Computed values

[GW (G₀W₀@PBE)] Ga₂InP₃ in Cm, monoclinic: theoretical band gap = 1.82 eV
[GGA-PBE] Ir₂Si in P6₃/mmc, hexagonal: theoretical band gap = 0.00 eV
[vdW-DF-C09] MnB₂VO₆ in R3̄, rhombohedral: theoretical band gap = 0.00 eV
[PBE0] Na3As in P63/mmc: theoretical band gap = 1.40 eV
[GGA-PBE] MoSeTe in P6̄m2, hexagonal: theoretical band gap = 0.59 eV
[PBE0@PBE] MgSn₅O₆ in P4mm, tetragonal, (001) biaxial strain, ε = -0.8%: theoretical band gap = 1.38 eV
[DFT-LDA] ThB₁₂ in Fm3̄m, cubic, (111) biaxial strain, ε = +1.2%: theoretical band gap = 0.00 eV
[GGA-PBEsol] Co₆Ir in Cmcm, orthorhombic: theoretical band gap = 0.00 eV
[HSE] Sb₄SeTe₅ in R3̄m, rhombohedral, -2.25% biaxial (001) strain at constant perpendicular cell length: theoretical band gap = 0.00 eV
[HSEsol] AlGaN₂ in P3m1, trigonal, at the lattice parameters of InAlN₂: theoretical band gap = 2.59 eV
[SCAN] SiO2 in Fd-3m: theoretical band gap = 5.96 eV [experiment: SiO2 (phase not stated): band gap = 9.0 eV (indirect)]
[PBE+D3] Pb₃GeSn₂ in Imm2, orthorhombic: theoretical band gap = 0.00 eV
[GGA-PBE] Al₂BeO₄ in Pnma, orthorhombic, +1.12% shear deformation between [001] and [100]: theoretical band gap = 6.11 eV [experiment: unstrained Al2BeO4 (Pnma): band gap = 9.0 eV (single crystal, 300 K, estimate from VUV reflection and luminescence excitation spectra)]
[PBE+D3(BJ)] Al₂GaB₃N₆ in Cm, monoclinic, -3% axial strain in the [100] direction: theoretical band gap = 4.03 eV
[GW (G₀W₀@PBE)] Pb₂SSe in R3̄m, rhombohedral, under 2 GPa pressure: theoretical band gap = 0.68 eV [experiment: PbS0.5Se0.5 (alloy, Fm-3m) at ambient pressure: band gap = 0.33 eV (300 K)]
[HSEsol] In₂NP in P3m1, trigonal: theoretical band gap = 0.00 eV
[WC] Cu6Sn5 in C2/c: theoretical band gap = 0.00 eV [experiment: band gap = 0 eV (metallic, no gap)]
[GGA-PBE] WS2, sheet: theoretical band gap = 1.81 eV
[GGA-PBEsol] HfCaSb₂S₂ in P4mm, tetragonal: theoretical band gap = 0.00 eV
[HSE] CdPb₃Te₄ in Imma, orthorhombic: theoretical band gap = 0.48 eV
[rev-vdW-DF2] NbCrN in P4/nmm, -1% biaxial strain in the (001) plane: theoretical band gap = 0.00 eV
[SCAN] WMoGe2Si2 in P4mm: theoretical band gap = 0.00 eV
[r²SCAN] NiAs-type MoN in P6₃/mmc, hexagonal, +2.25% biaxial (112̄0) strain at constant perpendicular cell length: theoretical band gap = 0.00 eV [experiment: unstrained MoN (hexagonal, ordered, P63mc): band gap = 0 eV (a metal, no gap)]
[GW (G₀W₀@PBEsol)] Ga4Se3S in P3m1: theoretical band gap = 1.68 eV